Task: estimate the r2SCAN meta-GGA result for Ca2Sr2Sb2Se (No. 139).
Answer: hole mass (harmonic mean over directions) 0.378 m_e

Task: estimate the HSE06 hybrid DFT result for Bi2K2RbCs3 (No. 156) (remark: doubtful: it includes the strain energy of another functional's geometry).
Answer: energy of formation -0.42 eV per atom

Q: What does BLYP give for Co2Pt3Mo3 (No. 25)?
A: The net moment is 0.35 μB per atom.

Q: What does MACE-MPA-0 (machine-learned potential) give for Sr3Mg2Sb4 (C2/m) (remark: without LO-TO splitting)?
A: The top optical phonon is 226 cm⁻¹.

Q: What does SCAN give for AuBa2Se2Br (No. 166)?
A: The mean electron mass is 0.61 electron masses.

Q: What does DFT (PBEsol) give for Ag2NaRbSe2 (No. 12) (remark: without LO-TO splitting)?
A: The top optical phonon is 278 cm⁻¹.

Q: What does DFT (PBEsol) give for Co2Ti (No. 12) (remark: doubtful)?
A: The net moment is 0.02 μB per atom.

Q: What does DFT-LDA give for CoCuO4 (Cmmm)?
A: The computed band gap is 0.00 eV.

Task: estimate the DFT (PBEsol) result for wolframite-type MoNiO4.
Answer: energy of formation -1.62 eV per atom
Measurements on MoNiO4 (C2/m) find a formation enthalpy of -251.3 kcal/mol (298 K).

Task: estimate the PBEsol+DMFT result for MgNiGa (I4mm).
Answer: largest lasting moment of a d shell in the paramagnet 0.036 μB, largest instantaneous moment of a d shell 0.915 μB and mass enhancement of the quasiparticles 1.139

Q: What does HSE06 hybrid DFT give for Be2Si2NAs3 (No. 5)?
A: The computed smallest direct gap is 1.536 eV and the median energy of the optical transitions is 5.594 eV.

Task: estimate the r2SCAN meta-GGA result for Cu7Al (I4/mmm).
Answer: density of states within about 0.2 eV of the Fermi level 0.274 states/eV per atom

Q: What does PET-OMat-S (machine-learned potential) give for MgFePdPt (Pmma) (Pmma order with 75% unlike pairs)?
A: The transverse speed of sound in a polycrystal is 2.284 km/s and the elastic Debye temperature is 308.9 K.

Task: estimate the DFT (PBEsol) result for CaNiO2 (P4/mmm) (at 8 GPa) (remark: doubtful).
Answer: net moment 0.10 μB per atom

Task: estimate the GW (G0W0@PBE) result for a two-dimensional (2D) nanosheet of BiInSnTe4 (uniaxial strain εxx = +2%, x ∥ shortest lattice vector).
Answer: computed band gap 0.53 eV

Q: What does DFT (PBEsol) give for C14H18Br2I2N2 (No. 2)?
A: The volume is 13.0 Å³ per atom.
When it is measured, the volume is 12.17 Å³/atom (120 K, diffraction).